Calculated properties

Tl2CdGeTe4 (I-42m), +1% uniaxial deformation along [001] by DFT (PBEsol) (remark: doubtful) → lowest optical phonon frequency at Γ (imaginary shown as negative) -47.20 cm⁻¹
Ge2SbInTe5 (P3m1), +1.2% (0001) biaxial strain by rVV10 → density of states N(E) averaged over approximately EF ± 0.4 eV 0.282 states/eV per atom, E(ε) − E(0) 1.608 meV atom⁻¹, average in-plane stress (tensile positive) 0.705 GPa
Hf3Ge3N8 (R3) by DFT (PBE) → mass per unit volume 7.536 g/cm^3, mean nearest-neighbour distance 1.909 Å, unit-cell parameter a 10.12 Å, c lattice constant 6.447 Å, Hf-site bond length averaged over the 4 nearest neighbours 2.036 Å
RuSi (P-6m2) by DFT-LDA → ΔHf -0.54 eV atom⁻¹ [measured: RuSi (phase not stated): formation enthalpy = -15.9 kcal/mol (298 K)]
defect chalcopyrite CdGa2Se4 (I-4) by r2SCAN meta-GGA → me* 0.17 m0 [measured: electron mass = 0.14 m_e (single crystal, 13 K, analysis of measured exciton spectra)]
V2WTiO8 (Pm) by r²SCAN+rVV10 → magnetic moment per atom 0.28 μB per atom
ZrSnSSe3 (P3m1) by HSE06@PBE → theoretical band gap 1.21 eV
TaNb2N3 (P-3m1), external pressure of 2.5 GPa by r2SCAN meta-GGA → dilatation ΔV/V -0.747 %
Ba2TiPbO6 (Fm-3m) by revTPSS → theoretical band gap 1.34 eV
ordered Ta0.5Nb0.5W (C2/m), C2/m ordering, 44% unlike pairs by DFT (PBE) → average volume per atom 17.0 Å³ per atom
CoNi3Si8 (R-3m), shear strain of +1.12% between the [1-100] and [11-20] directions by SevenNet-0 (machine-learned potential) → E(ε) − E(0) 0.120 meV atom⁻¹, shear stress 0.260 GPa
W3NbS7Se (P3m1), +2% (0001) biaxial strain, out-of-plane dimension fixed by r²SCAN+D3(BJ) → mean nearest-neighbour distance 2.447 Å, distance from sulfur to the closest atom in its first coordination shell 2.423 Å, longest S–X distance (X = first-shell neighbor) 2.461 Å
L12 Pt3Zn by CHGNet 0.3.0 (machine-learned potential) → B0 209 GPa
ordered In0.5Ga0.5P0.75As0.25 (R3m), -1.5% uniaxial deformation along [0001] by rSCAN → me* 0.15 m0
Zr4SiC (Imma) by DFT (PBEsol) → average volume per atom 19.5 Å³ per atom
cubic perovskite SrRuO3 by DFT (PBEsol) (remark: doubtful) → magnetic moment per atom 0.30 μB per atom [measured: SrRuO3 (orthorhombic perovskite, Pnma): saturation moment per atom = 0.32 μB (single crystal, magnetization)]
fcc Ta by DFT (PBEsol) → average volume per atom 18.2 Å³ per atom [measured: Ta (P-421m): volume = 18.41 Å³/atom (diffraction)]
InSb3S6 (R3m), shear strain of +2.25% between the [11-20] and [1-100] directions by vdW-DF-C09 → me* 0.23 m0
PtNiGeSi (Pm), +2.4% (001) biaxial strain by DFT (PBEsol) → theoretical band gap 0.00 eV
KVSO6 (P2_12_12_1), shear strain of +1.8% between the [100] and [010] directions by DFT-LDA → theoretical minimum direct band gap 1.779 eV
PtCoNi6 (P4/mmm) by PET-OMat-S (machine-learned potential) (remark: without LO-TO splitting) → ω_max(Γ) 270 cm⁻¹
Pb2FeNbO6 (P4/mmm) by DFT (PBE) → mass per unit volume 8.391 g/cm^3, mean nearest-neighbour distance 2.131 Å, unit-cell parameter a 3.988 Å, c lattice constant 8.203 Å, Fe-site bond length averaged over the 6 nearest neighbours 2.033 Å [measured: PbNb0.5Fe0.5O3 (alloy, rhombohedral perovskite, R3m): density = 8.47 g/cm³ (ceramic, 298 K, X-ray density, X-ray diffraction)]
ordered Si0.5Ge0.5ZrO4 (Pmm2) by PBE+D3(BJ) (remark: doubtful) → hole effective mass (harmonic mean over directions) 1.336 m0
HfZrSiTa (Pm) by r2SCAN meta-GGA → mass per unit volume 10.36 g/cm^3, mean nearest-neighbour distance 2.685 Å, unit-cell parameter a 4.969 Å, unit cell dimension b 3.601 Å, c lattice constant 8.637 Å, interaxial angle β in the conventional cell 96.72 degrees
ordered Ge0.25Si0.75O2 (Pmmm), -1% uniaxial deformation along [001] by DFT (PBEsol) → theoretical minimum direct band gap 3.989 eV
Li3SbO4 (P-43m) by MACE-MPA-0+D3(BJ) (machine-learned potential) → c11 51.66 GPa, c12 5.70 GPa, c44 -4.44 GPa
CrFeB4 (P-6m2), +2% strain along the [1-100] axis, no transverse cell relaxation by DFT (PBEsol) → mean nearest-neighbour distance 1.873 Å, distance from chromium to the closest atom in its first coordination shell 2.119 Å, longest Cr–X distance (X = first-shell neighbor) 2.147 Å
Sr2ZrRuO6 (P4/mmm) by DFT (PBE) → magnetic moment per atom 0.20 μB per atom
CsRbAgInI6 (F-43m) by DFT (PBE) → theoretical band gap 0.00 eV
GeBi2Se2Te2 (I-4m2) by WC → average volume per atom 30.7 Å³ per atom
Ta2Si3C3Sn2 (R3m) by rev-vdW-DF2 → average volume per atom 15.3 Å³ per atom
Rb4Pd3Ni3S8 (C2), -1% (001) biaxial strain by DFT (PBEsol) (remark: doubtful) → hole effective mass (harmonic mean over directions) 7.090 m0